[r²SCAN] B4PAsSb2 in Pmm2, at 6 GPa: lowest optical phonon at the zone centre (negative if imaginary) = 113.4 cm⁻¹, mean lattice thermal conductivity at 300 K = 178.2 W/(m K), mean lattice thermal conductivity at 300 K with a single isotope of each element = 217.8 W/(m K)
[MACE-MPA-0 (machine-learned potential)] NiMg₂Si in P6₃/mmc: lowest optical phonon at the zone centre (negative if imaginary) = 115.0 cm⁻¹
[AM05] AlGaNSb in P3m1 (remark: doubtful: it includes the strain energy of another functional's geometry): energy of formation = -0.3 eV per atom
[PBEsol] Mg4AgCu in I422: density of states within about 0.2 eV of the Fermi level = 0.347 states/eV per atom, Drude plasma energy (mean over directions) = 7.126 eV, Drude plasma energy (in the basal plane) = 7.376 eV, Drude plasma energy (along c) = 6.599 eV, resistivity times mean free path, ρλ (mean over directions) = 10.69 10⁻¹⁶ Ω m², resistivity times mean free path, ρλ (in the basal plane) = 10.11 10⁻¹⁶ Ω m²
[optPBE-vdW] NbW₂TiC₄ in Pmm2: volume = 11 Å³ per atom
[PBEsol] ordered Cs₀.₅Rb₁.₅Te in P-4m2: static permittivity = 6
[PBEsol] CuTiHf in I4mm: elastic Debye temperature = 322.6 K
[HSE12s] BiInY₆O₂ in Fm-3m: volume = 22 Å³ per atom
[PBEsol] manganese aluminum in Pm-3m, biaxially strained by +2% in the (111) plane: net moment = 0.9 μB per atom
[r²SCAN-L] Mo2Si in I4/mcm: density of states within about 0.2 eV of the Fermi level = 0.785 states/eV per atom
[r²SCAN] ordered HgSe₀.₄Te₀.₆ in R3m, uniaxial strain ∥ [1-100]: +0.75%: lowest optical phonon at the zone centre (negative if imaginary) = 15.23 cm⁻¹
[PBEsol] ordered In₀.₇₅Al₀.₂₅P in Pm: computed smallest direct gap = 1.112 eV [observed: In0.75Al0.25P (alloy, P63mc): band gap 2.05 eV (nanostructure, 300 K, cathodoluminescence)]
[HSE06] ScGd₃O in Pm-3m, biaxially strained by -2.4% in the (001) plane (remark: not the ground state): net moment = 4.9 μB per atom
[PBEsol] RuAl2 in Fddd, -3% biaxial strain in the (001) plane: volume = 13 Å³ per atom
[PBEsol+D3] AuBa₂P in Fm-3m, biaxially strained by -0.75% in the (111) plane: volume = 29 Å³ per atom
[HISS] Ti3RePt2 in P4/mmm (remark: without LO-TO splitting): top optical phonon = 333 cm⁻¹
[MACE-MPA-0 (machine-learned potential)] Ga₂AgLiS₄ in I-4: elastic constant C44 = 30.74 GPa, Poisson's ratio (Hill average) = 0.312, longitudinal speed of sound in a polycrystal = 4.586 km/s, transverse speed of sound in a polycrystal = 2.397 km/s, elastic Debye temperature = 287.6 K
[PBEsol] bismuth niobate in Cmc2₁, +2.25% strain along the [010] axis, no transverse cell relaxation (remark: without LO-TO splitting): top optical phonon = 864 cm⁻¹ [observed: unstrained BiNbO4 (Pnna): highest zone-centre phonon 894 cm⁻¹ (powder, Raman scattering at room temperature)]
[r²SCAN] Hf₂Ba₃O₇ in I4/mmm, biaxially strained by -0.75% in the (100) plane: energy relative to the unstrained cell = 1.641 meV/atom, mean in-plane stress, positive in tension = -2.264 GPa
[r²SCAN] Ti4Ta4SiGe3 in Amm2, +2.4% biaxial strain in the (100) plane, other dimensions held: lowest optical phonon at the zone centre (negative if imaginary) = -46.29 cm⁻¹
[r²SCAN] SnSSe in I2₁2₁2₁: elastic Debye temperature = 150.4 K
[PBEsol] CdCs₂GeS₄ in I-4: lowest optical phonon at the zone centre (negative if imaginary) = 39.87 cm⁻¹, mean electronic relative permittivity = 4.923, long-wavelength refractive index (mean over directions) = 2.219, birefringence (extraordinary less ordinary index) = -0.114
[HSE06] Al₄PN₃ in P-43m: computed band gap = 0.6 eV
[PET-MAD-S 1.6 (machine-learned potential)] ordered Ba₀.₅Sr₀.₂₅Ca₀.₂₅ in P4mm: lowest optical phonon at the zone centre (negative if imaginary) = 56.46 cm⁻¹